Calculated properties

Within Hartree-Fock, MgMoN2 (magnesium molybdenum nitride) (P63/mmc, #194) is found to have a calculated largest E_g near the Fermi energy of 4.385 eV and a calculated energy gap between occupied and unoccupied states of 4.385 eV.
Within evGW0@PBEsol, Se_S (next to 1 In, 2 Mg and 1 Sc) in MgScInS4 (magnesium scandium indium sulfide) (Imma, #74) (1 in 16) is found to have a calculated largest E_g near the Fermi energy of 1.966 eV and a calculated energy gap between occupied and unoccupied states of 1.966 eV.
PtNi3O6 (R3) was studied in HSE06 hybrid DFT, where its calculated largest E_g near the Fermi energy equals 1.824 eV, its calculated energy gap between occupied and unoccupied states equals 1.824 eV and its maximum atom-resolved spin moment equals 1.722 μ_B.
Within PBE0, In4NAs3 (P-4m2, #115) (remark: doubtful: the k-mesh, or the interpolation on it, may be too coarse) is found to have a calculated largest E_g near the Fermi energy of 0.423 eV and a calculated energy gap between occupied and unoccupied states of 0.423 eV.
Within HSE06 hybrid DFT, Cd4SSe2Te (R3m) is found to have a calculated largest E_g near the Fermi energy of 0.839 eV and a calculated energy gap between occupied and unoccupied states of 0.839 eV.
Within HSE06 hybrid DFT, Zn_Al (site 2 of 2) in Ga3Al4N7 (gallium aluminum nitride) (R-3m, #166) (25% Zn) (remark: doubtful: the moment doesn't fit the electron count, so bands are partly filled on this k-mesh) is found to have a calculated largest E_g near the Fermi energy of 2.410 eV, a calculated energy gap between occupied and unoccupied states of 0.000 eV, a cell spin magnetic moment of 0.750 μ_B and a maximum atom-resolved spin moment of 0.544 μ_B.
Cs2ZrCl4Br2 (C2/m) was studied in r2SCAN+rVV10, where its calculated largest E_g near the Fermi energy equals 3.586 eV and its calculated energy gap between occupied and unoccupied states equals 3.586 eV.
Within DFT (PBEsol), Sb_Al (4-fold site) in sillimanite (Al2SiO5) (1 in 8) is found to have a calculated largest E_g near the Fermi energy of 2.788 eV and a calculated energy gap between occupied and unoccupied states of 2.788 eV. In experiments on undoped Al2SiO5 (Pnma), the band gap is 9.1 eV (single crystal, XPS valence edge plus core-level electron energy loss onset).
Se substituting for Te in Ag3VTe4 (P-43m) (1 in 16) was studied in HSE06 hybrid DFT, where its calculated largest E_g near the Fermi energy equals 1.272 eV and its calculated energy gap between occupied and unoccupied states equals 1.272 eV.
Within HSE06 hybrid DFT, LaNiO6At (P312, #149) (remark: doubtful) is found to have a calculated largest E_g near the Fermi energy of 1.292 eV.
Ni substituting for S (site 3 of 3) in TiS3 (P21/m) (1 in 24) was studied in GW (G0W0@r2SCAN), where its calculated largest E_g near the Fermi energy equals 1.152 eV and its calculated energy gap between occupied and unoccupied states equals 1.152 eV. When undoped TiS3 (P21/m) is measured, the band gap is 1.3 eV.
Within r2SCAN+D3(BJ)-ATM, F substituting for O in ilmenite CdSnO3 (R-3) (1 in 24) is found to have a calculated largest E_g near the Fermi energy of 1.588 eV and a calculated energy gap between occupied and unoccupied states of 0.000 eV. Experimentally, undoped CdSnO3 (ilmenite, R-3) has a band gap of 3.07 eV.